Computed values

Within WC, Sc2Fe17C3 (space group R-3m) is found to have a magnetization M of 1.27 μB per atom.
Within GGA-PBEsol, L21 Pd2MnSb is found to have a magnetization M of 1.06 μB per atom. Experiment gives it a saturation moment per atom of 1.1 μB (powder).